Simulation summary

r²SCAN run on Ru₂RhCoAl₄ intermetallic (R3m), substitutional iron impurity at the ruthenium site (8-fold site), site fraction 1/8 (remark: doubtful) finished: unit-cell edge length a = 4.172 angstrom, c-axis lattice parameter = 20.36 angstrom, average bond length at the dopant site (8 nearest neighbors) = 2.609 angstrom, relative change in mean atomic volume = -0.019 %
PBEsol run on ilmenite-type zinc metatitanate, substitutional arsenic impurity at the zinc site, site fraction 1/8 finished: unit-cell edge length a = 5.096 angstrom, c-axis lattice parameter = 13.93 angstrom, average bond length at the dopant site (6 nearest neighbors) = 2.130 angstrom, relative change in mean atomic volume = 1.629 %
r²SCAN run on Sr₂InSbO₆ (C2/m), substitutional nitrogen impurity at the oxygen site (3-fold site), site fraction 1/18 finished: unit-cell edge length a = 9.929 angstrom, lattice constant b = 5.764 angstrom, c-axis lattice parameter = 5.787 angstrom, average bond length at the dopant site (2 nearest neighbors) = 2.101 angstrom, relative change in mean atomic volume = 0.977 %
r²SCAN run on InAl₅P₄Sb₂ (P3m1) finished: unit-cell edge length a = 4.060 angstrom, c-axis lattice parameter = 20.18 angstrom
r²SCAN run on zinc-blende Si₀.₅Ge₀.₅, substitutional niobium impurity at the silicon site, site fraction 1/27 finished: unit-cell edge length a = 5.563 angstrom, average bond length at the dopant site (4 nearest neighbors) = 2.526 angstrom, relative change in mean atomic volume = 0.952 %
r²SCAN run on ordered TiTa₀.₇₅Nb₀.₂₅C₂ (P1̄) finished: unit-cell edge length a = 3.116 angstrom, lattice constant b = 5.396 angstrom, c-axis lattice parameter = 10.30 angstrom
HSE06 run on sodium ruthenium bismuth oxide (NaRuBi₂O₆) (P2₁/c) (remark: not the ground state) finished: unit-cell edge length a = 5.440 angstrom, lattice constant b = 6.232 angstrom, c-axis lattice parameter = 9.759 angstrom, ρ_calc = 7.710 g/cm^3, average nearest-neighbor distance = 2.042 angstrom, conventional-cell β = 123.8 degrees
r²SCAN run on lithium chromium pyrophosphate (P2₁), substitutional arsenic impurity at the oxygen site (site 1 of 7), site fraction 1/28 finished: unit-cell edge length a = 4.904 angstrom, lattice constant b = 8.045 angstrom, c-axis lattice parameter = 7.038 angstrom, mean dopant–nearest-neighbour distance = 2.190 angstrom, relative change in mean atomic volume = 3.796 %
HSE06 run on Rb2VF2Br4 (I4/mmm) finished: unit-cell edge length a = 7.658 angstrom, c-axis lattice parameter = 9.524 angstrom, ρ_calc = 3.446 g/cm^3, average nearest-neighbor distance = 2.510 angstrom, average nearest-neighbor distance around Rb (CN = 12) = 3.700 angstrom
r²SCAN run on Y₃PdAg₂ intermetallic (P4/mmm), substitutional nickel impurity at the palladium site, site fraction 1/4 finished: unit-cell edge length a = 3.551 angstrom, c-axis lattice parameter = 10.86 angstrom, average bond length at the dopant site (8 nearest neighbors) = 2.997 angstrom, relative change in mean atomic volume = -0.837 %
r²SCAN run on rock-salt calcium oxide, substitutional antimony impurity at the calcium site, site fraction 1/16 finished: unit-cell edge length a = 4.811 angstrom, average bond length at the dopant site (6 nearest neighbors) = 2.417 angstrom, relative change in mean atomic volume = 1.024 %
r²SCAN run on chalcopyrite cadmium tin arsenide (I4̄2d) finished: unit-cell edge length a = 6.154 angstrom, c-axis lattice parameter = 12.00 angstrom; vs observed: a = 6.092 Å (chalcopyrite, X-ray diffraction)
r²SCAN run on δ-FeAl₃Si₂ (Pbcn), substitutional germanium impurity at the aluminum site (10-fold site), site fraction 1/12 finished: unit-cell edge length a = 6.031 angstrom, lattice constant b = 6.040 angstrom, c-axis lattice parameter = 9.391 angstrom, average bond length at the dopant site (10 nearest neighbors) = 2.627 angstrom, relative change in mean atomic volume = 0.242 %
r²SCAN run on GaBP₂ (Pm) finished: unit-cell edge length a = 6.140 angstrom, lattice constant b = 3.517 angstrom, c-axis lattice parameter = 8.743 angstrom
r²SCAN run on lithium metagermanate (Imm2) finished: unit-cell edge length a = 3.011 angstrom, lattice constant b = 9.452 angstrom, c-axis lattice parameter = 4.398 angstrom, ρ_calc = 3.569 g/cm^3, average nearest-neighbor distance = 1.802 angstrom, average nearest-neighbor distance around O (CN = 4) = 1.898 angstrom; vs observed: Li2GeO3 (Cmc21): density 3.5 g/cm³ (single crystal, 293 K, ultrasonic velocity)
r2SCAN+D3(BJ) run on ordered PtS₀.₇₅Se₀.₇₅Te₀.₅ (P1) finished: unit-cell edge length a = 3.737 angstrom, lattice constant b = 6.467 angstrom, c-axis lattice parameter = 11.04 angstrom
r²SCAN run on GaAl3Sb4 (Pmm2), Te substituting for Sb (next to 3 Al and 1 Ga), 1 in 16 finished: unit-cell edge length a = 4.379 angstrom, lattice constant b = 8.754 angstrom, c-axis lattice parameter = 6.172 angstrom, average bond length at the dopant site (4 nearest neighbors) = 2.770 angstrom, relative change in mean atomic volume = 0.883 %
r²SCAN run on Mg₁₀LaPd₂ intermetallic (P1̄) finished: unit-cell edge length a = 5.726 angstrom, lattice constant b = 7.436 angstrom, c-axis lattice parameter = 7.794 angstrom
r²SCAN run on cadmium zinc telluride (Cd₃Zn₄Te₇) (P1), substitutional bismuth impurity at the cadmium site (site 2 of 3), site fraction 1/6 finished: unit-cell edge length a = 4.434 angstrom, lattice constant b = 7.690 angstrom, c-axis lattice parameter = 13.70 angstrom, average bond length at the dopant site (4 nearest neighbors) = 3.121 angstrom, relative change in mean atomic volume = 1.531 %
r²SCAN run on niobium copper silicide (Nb₅Cu₄Si₄) (I4/m), substitutional silver impurity at the copper site, site fraction 1/12 finished: unit-cell edge length a = 10.21 angstrom, c-axis lattice parameter = 3.607 angstrom, average bond length at the dopant site (12 nearest neighbors) = 2.713 angstrom, relative change in mean atomic volume = 1.137 %
r²SCAN run on Nb₁₄FePt intermetallic (P4/mmm) finished: unit-cell edge length a = 6.496 angstrom, c-axis lattice parameter = 6.527 angstrom
r²SCAN run on δ-strontium metasilicate finished: unit-cell edge length a = 6.954 angstrom, lattice constant b = 6.966 angstrom, c-axis lattice parameter = 9.711 angstrom; vs observed: a = 6.874, b = 6.894, c = 9.717 Å (on the paper's own axes)
r²SCAN run on MnFeCo3Ni3 (Pmmm) finished: unit-cell edge length a = 3.434 angstrom, lattice constant b = 3.644 angstrom, c-axis lattice parameter = 7.153 angstrom
r²SCAN run on Ga₃BP₄ (P4̄m2), substitutional mercury impurity at the gallium site (site 2 of 2), site fraction 1/12 finished: unit-cell edge length a = 3.662 angstrom, c-axis lattice parameter = 10.82 angstrom, average bond length at the dopant site (4 nearest neighbors) = 2.470 angstrom, relative change in mean atomic volume = 1.092 %